DFT results

DFT-PBEsol predicts that the (100) surface of Zr4Mn (space group I4/m) (11.7 Å film) has a DOS within ~0.2 eV of EF of 1.083 states/eV per atom. DFT-r2SCAN predicts that Ba2NaLiTe2F2 (space group P-4m2) has a mean atomic volume of 26.3 Å³ per atom. r2SCAN+D3(BJ)-ATM predicts that A15 Nb3Si has a DOS within ~0.4 eV of EF of 1.020 states/eV per atom. DFT-r2SCAN predicts that the point defect Mn(Cr) in tetragonal CrNb2TaN2 (space group #129) (1 in 8) has a DOS within ~0.4 eV of EF of 0.499 states/eV per atom. DFT-HSE06 predicts that the neutral point defect v(F) (6-fold site) in tetragonal ZnCs2F5 (space group #123) (32-atom cell, from the pure elements) (remark: doubtful: it includes the strain energy of another functional's geometry) has a defect formation enthalpy ΔHf of -0.44 eV. DFT-HSE06 gives orthorhombic BaSi2 a calculated widest band gap in the vicinity of the Fermi level of 1.257 eV and a calculated ε(lowest unoccupied) − ε(highest occupied) of 1.257 eV. In experiments on it, the band gap is 1.24 eV (diffuse reflectance). DFT-r2SCAN gives monoclinic ScAlNa2TeSe3 (space group #12) a me* of 0.40 m_e. PET-OMat-S (machine-learned potential) predicts that orthorhombic HfScGe4 (010) (space group #38) (5.7 Å film) (remark: doubtful: the cells may differ in a second way, such as a distortion that only some of them made, so their differences needn't come from the stated change) has a surface energy per unit area of 1.48 J/m2.